[PBEsol] Ruddlesden-Popper Ba2SnO4 [I4/mmm], (001) surface, 13.3 Å film: surface energy σ = 0.52 J/m^2
[LDA] cubic Co3NiSi8 [Pm-3m], neutral antisite Si on the Co sublattice, 24-atom supercell: average outward displacement of the defect's nearest neighbors = 0.130 angstrom, largest host-atom relaxation distance = 0.130 angstrom
[PBE] monoclinic ordered AlP0.5As0.5 [Cm]: minimum interatomic distance = 2.388 angstrom
[PET-OMAD-S (machine-learned potential)] MgCd2Zn3S3Se3 [P31m]: Hill-averaged shear modulus GH = 21.97 GPa, VRH Young's modulus = 58.65 GPa, highest phonon frequency at q = 0 for the cell used in the calculation = 353.3 cm^-1, ΔE_mix vs. P3m1 MgZnSSe and P3m1 CdZnSSe = -1.424 meV per atom
[PBE] monoclinic indium monotelluride [C2/m], (110) slab, 8.3 Å thick film: theoretical band-gap energy = 0.43 eV [measured: bulk InTe (I4/mcm): band gap 0.22 eV (polycrystal, optical absorption)]
[r2SCAN+D3(BJ)] monoclinic ordered Mg0.2Zn0.8Te [Cm], neutral vacancy on the Te sublattice (site 3 of 5), 30-atom cell, chemical potentials of the pure elements (remark: doubtful: it includes the strain energy of another functional's geometry): formation energy E_f = 3.66 eV
[r2SCAN] trigonal MoSnSi [P3212], (0001) slab, 9.3 Å thick film: work function Φ = 4.27 eV
[r2SCAN] C54 TiGe2 [Fddd], (001) surface, 4.4 Å film (remark: doubtful: it includes the strain energy of another functional's geometry): surface energy σ = 1.40 J/m^2